Simulation summary

According to hybrid DFT (HSE06), Sn3ZnMgO8 [P63mc, no. 186] (temperature: 300) has a κL along c at 300 K (HSE06, phonon BTE) of 6.84 W m⁻¹ K⁻¹ and a relative increase in HSE06 κph at T = 300 K with all elements monoisotopic of 2.7 %.

At the hybrid DFT (HSE06) level, Nb2BaO6 [Pbcn, no. 60] (temperature: 300) shows a κL along c at 300 K (HSE06, phonon BTE) of 2.93 W m⁻¹ K⁻¹.

According to hybrid DFT (HSE06), half-Heusler SnCoNb (temperature: 300) has a κL along c at 300 K (HSE06, phonon BTE) of 23.90 W m⁻¹ K⁻¹. As measured, it has a thermal conductivity of 9.8 W/(m K) (polycrystal, 323 K, less the electrons' part, laser flash).

At the hybrid DFT (HSE06) level, ScAsS3 [Pnma] (temperature: 300) shows a κL along c at 300 K (HSE06, phonon BTE) of 1.82 W m⁻¹ K⁻¹.